{"compound": "1T-SnS2", "system": "under biaxial strain of +1.6% in the (10-10) plane", "method": "DFT (LDA)", "lowest optical phonon at the zone centre (negative if imaginary) [cm⁻¹]": 192.8}
{"compound": "weberite-type TaLa3O7", "system": "+0.5% [100] uniaxial strain", "method": "DFT-r2SCAN", "lowest optical phonon at the zone centre (negative if imaginary) [cm⁻¹]": -31.21, "mean electronic relative permittivity": 4.480, "long-wavelength refractive index (mean over directions)": 2.116}
{"compound": "monoclinic ordered MnS0.75Se0.25", "space_group": "Cm", "method": "PET-OMat-S (machine-learned potential)", "remark": "not the ground state", "lowest optical phonon at the zone centre (negative if imaginary) [cm⁻¹]": 58.84}
{"compound": "cubic CuLa2Si", "space_group": "Fm-3m", "method": "DFT-PBEsol", "lowest optical phonon at the zone centre (negative if imaginary) [cm⁻¹]": 54.27}
{"compound": "α-cristobalite GeO2", "space_group": "P4_12_12", "system": "+2.25% [100] uniaxial strain", "method": "DFT-PBEsol", "lowest optical phonon at the zone centre (negative if imaginary) [cm⁻¹]": 66.99, "mean electronic relative permittivity": 2.953, "long-wavelength refractive index (mean over directions)": 1.718, "lab value": "unstrained GeO2 (P42/mnm): electronic permittivity 4.4 (along c); unstrained GeO2 (amorphous): refractive index 1.607 (at 589 nm)"}
{"compound": "Ti2Ge", "space_group": "P4/nmm", "method": "DFT-HSE06", "lowest optical phonon at the zone centre (negative if imaginary) [cm⁻¹]": 126.7}
{"compound": "CaAlGa3O7", "space_group": "P1", "system": "-1% uniaxial strain along [010]", "method": "CHGNet 0.3.0 (machine-learned potential)", "lowest optical phonon at the zone centre (negative if imaginary) [cm⁻¹]": 75.28}
{"compound": "monoclinic ordered Ge0.75Si0.25C", "space_group": "Pm", "method": "DFT-HSE06", "lowest optical phonon at the zone centre (negative if imaginary) [cm⁻¹]": 114.6}
{"compound": "cubic ZnPt6Sb", "space_group": "Fm-3m", "method": "PET-OMat-S (machine-learned potential)", "lowest optical phonon at the zone centre (negative if imaginary) [cm⁻¹]": -27.82}
{"compound": "rhombohedral NaSbF6", "space_group": "R-3", "method": "DFT-PBEsol", "lowest optical phonon at the zone centre (negative if imaginary) [cm⁻¹]": 61.82}
{"compound": "cubic ZnPbK2F6", "space_group": "Fm-3m", "method": "DFT-PBEsol", "lowest optical phonon at the zone centre (negative if imaginary) [cm⁻¹]": -95.71, "mean electronic relative permittivity": 2.615, "long-wavelength refractive index (mean over directions)": 1.617, "birefringence (extraordinary less ordinary index)": 0.000}
{"compound": "monoclinic Au2RbCs3P2", "space_group": "Pm", "method": "SevenNet-l3i5 (machine-learned potential)", "lowest optical phonon at the zone centre (negative if imaginary) [cm⁻¹]": 27.54}
{"compound": "orthorhombic Cu3Ge", "system": "under biaxial strain of +3% in the (010) plane", "method": "DFT-HSE06", "lowest optical phonon at the zone centre (negative if imaginary) [cm⁻¹]": 86.31}
{"compound": "tetragonal Al3PdSr", "space_group": "I4mm", "system": "[001]–[110] shear strain: +2.25%", "method": "HISS", "lowest optical phonon at the zone centre (negative if imaginary) [cm⁻¹]": 107.1}
{"compound": "PbGe2", "space_group": "P-3m1", "method": "DFT-r2SCAN", "lowest optical phonon at the zone centre (negative if imaginary) [cm⁻¹]": 28.79}
{"compound": "GaSb", "system": "[001]–[110] shear strain: +1.2%", "method": "DFT-r2SCAN", "lowest optical phonon at the zone centre (negative if imaginary) [cm⁻¹]": 221.6, "mean lattice thermal conductivity at 300 K [W/(m K)]": 37.80, "mean lattice thermal conductivity at 300 K with a single isotope of each element [W/(m K)]": 38.76, "lab value": "unstrained GaSb (zincblende, F-43m): thermal conductivity 33 W/(m K) (298 K)"}